Calculated properties

According to HSE06, lithium hexafluoroplatinate(IV) (Li$_2$PtF$_6$) [P4$_2$/mnm] has a theoretical direct band gap of 4.86 eV and a bandgap calculated with spin–orbit coupling (SOC) of 4.67 eV.

According to HSE06, In$_2$(CN$_2$)$_3$ [R$\bar{3}$c] has a theoretical direct band gap of 3.37 eV.

According to HSE06, thallium(I) metaphosphate (TlPO$_3$) [P$\bar{4}$2$_1$c] has a theoretical direct band gap of 4.59 eV.

According to HSE06, Nd$_3$HoO$_6$ [R$\bar{3}$] (remark: 4f levels left out) has a theoretical direct band gap of 5.49 eV and a bandgap calculated with spin–orbit coupling (SOC) of 5.44 eV.

At the HSE06 level, lithium orthoarsenate (Li$_3$AsO$_4$) [Pmn2$_1$] shows a theoretical direct band gap of 6.69 eV and a bandgap calculated with spin–orbit coupling (SOC) of 6.55 eV.

At the HSE06 level, hexagonal Li2O2 [P63/mmc] shows a theoretical direct band gap of 4.44 eV. In the lab, it shows an optical gap of 3.0 eV (powder, 295 K, UV/Vis diffuse reflectance).

According to HSE06, MgZr(BO$_3$)$_2$ [R$\bar{3}$] has a theoretical direct band gap of 6.19 eV.

At the r2SCAN0 level, bismuth orthotantalate (BiTaO$_4$) [Pnna] shows a theoretical direct band gap of 5.65 eV, a bandgap calculated with spin–orbit coupling (SOC) of 5.34 eV, a D$_{calc}$ of 9.21 g/cm³ and a signed distance to the hull of all other phases (positive above) of -43 meV/atom. Experimentally, BiTaO4 (phase not stated) has a density of 9.149 g/cm³ (from XRD lattice parameters). Experimentally, BiTaO4 (P-1) has a band gap of 3.06 eV (powder, UV-vis diffuse reflectance).

According to HSE06, Nd$_2$PdO$_4$ [Cmce] (remark: 4f levels left out) has a theoretical direct band gap of 1.62 eV and a bandgap calculated with spin–orbit coupling (SOC) of 1.52 eV.

At the HSEsol level, SrCu$_2$GeSe$_4$ [Ama2] shows a theoretical direct band gap of 1.92 eV, a bandgap calculated with spin–orbit coupling (SOC) of 1.80 eV, a D$_{calc}$ of 5.40 g/cm³ and a signed distance to the hull of all other phases (positive above) of -13 meV/atom. As measured, it has a density of 5.279 g/cm³ (orthorhombic, single crystal, from X-ray cell).

According to HSE06+D3, MgZn2N2 [P-3m1] has a theoretical direct band gap of 1.68 eV, a D$_{calc}$ of 5.79 g/cm³ and a signed distance to the hull of all other phases (positive above) of 28 meV/atom.

According to HSE06, stannic selenate (Sn(SeO$_4$)$_2$) [P$\bar{3}$] has a theoretical direct band gap of 4.22 eV and a bandgap calculated with spin–orbit coupling (SOC) of 3.99 eV.